Calculations on CdAlON (Pca2_1) with HSE06 yield a calculated least direct gap of 2.43 eV and a calculated band gap with spin-orbit coupling of 2.43 eV. With r2SCAN+rVV10, we obtain for OsSbS (P2_1/c) a calculated least direct gap of 1.47 eV. Measurements on OsSbS (P21/c) find a band gap of 1.2 eV (powder, 300 K, handbook value). With HSE06, we obtain for Mg5Se4S (R-3m) a calculated least direct gap of 3.54 eV and a calculated band gap with spin-orbit coupling of 2.59 eV. Calculations on Ga4Te5S (Pmm2) with HSE06 yield a calculated least direct gap of 1.20 eV and a calculated band gap with spin-orbit coupling of 0.99 eV. Calculations on Sr2Ga2GeO7 melilite with HSE06 yield a calculated least direct gap of 4.83 eV. Calculations on NiTeO3 (nickel tellurite) (Pnma) with r2SCAN+U+rVV10 yield a calculated least direct gap of 2.92 eV and a calculated band gap with spin-orbit coupling of 2.87 eV. Calculations on TlZnAsO4 (P21) with HSE06 yield a calculated least direct gap of 4.58 eV. With HSE06, we obtain for CdBeSe2 (Pna2_1) a calculated least direct gap of 2.86 eV. Calculations on BeSiAsP (Cc) with HSE06 yield a calculated least direct gap of 1.71 eV and a calculated band gap with spin-orbit coupling of 1.66 eV. With HSE06, we obtain for KCrZrS4 (P2/m) a calculated least direct gap of 1.87 eV. Calculations on Pb2B2O5 (P1) with HSE06 yield a calculated least direct gap of 3.91 eV and a calculated band gap with spin-orbit coupling of 3.63 eV. With HSE06+D3, we obtain for Bi2Se3 (bismuth selenide) (R-3m) a calculated least direct gap of 0.58 eV, a calculated band gap with spin-orbit coupling of 0.24 eV, a density of 7.98 g/cm³ and an energy above competing phases of -63 meV/atom. As measured, it has a band gap of 0.27 eV (tetradymite, 298 K), a band gap of 0.2 eV (trigonal layered, optical measurement) and a density of 7500 kg/m³.